[PBEsol] CoNi2Si6 (Immm), (100) surface, 5.7 Å film: work function φ = 4.93 eV
[PBE+D3(BJ)] ZrTiBr2 (P3m1), sheet, 3 layers (remark: doubtful): work function φ = 4.11 eV
[PBEsol] Ba2Si3Ge (Imm2), (010) surface, 4.7 Å film: work function φ = 2.30 eV
[LDA] NiPtGe2 (100) (Pmn21), 3.6 Å slab: work function φ = 5.14 eV
[rVV10] 2H-TaS2 (P63/mmc), sheet, 2 layers: work function φ = 6.08 eV; vs expt.: TaS2 (P63/mmc): work function = 5.6 eV
[LDA] TiS (P-6m2), (11-20) surface, 6.4 Å film: work function φ = 3.96 eV
[LDA] IrRu (11-20) (P-6m2), 8.1 Å slab: work function φ = 5.11 eV
[PBEsol] Hf2CN (11-20) (R-3m), 9.7 Å slab: work function φ = 3.41 eV
[PBE] ordered Zr0.5Ti0.5Si2 (010) (Amm2), 3.6 Å slab: work function φ = 4.52 eV
[PBE] HfZrNbN3 (I4mm), (110) surface, 8.9 Å film: work function φ = 2.53 eV
[r2SCAN+D3(BJ)-ATM] h-Al2Ti (100), 9.8 Å slab: work function φ = 4.23 eV
[PBEsol] MoTi (100) (Cmmm), 4.7 Å slab: work function φ = 3.61 eV
[PBEsol] In2Zn (101) (I4/mcm), 10.9 Å slab: work function φ = 4.08 eV
[MS2] WC-type TaAs (11-20), 11.8 Å slab: work function φ = 4.35 eV
[PBE] CuLa2Si (110) (P4/mmm), 5.1 Å slab: work function φ = 2.86 eV
[PBEsol] BiAs, (100)-oriented slab, approx. thickness 11 Å, P instead of the outermost As: work function φ = 4.45 eV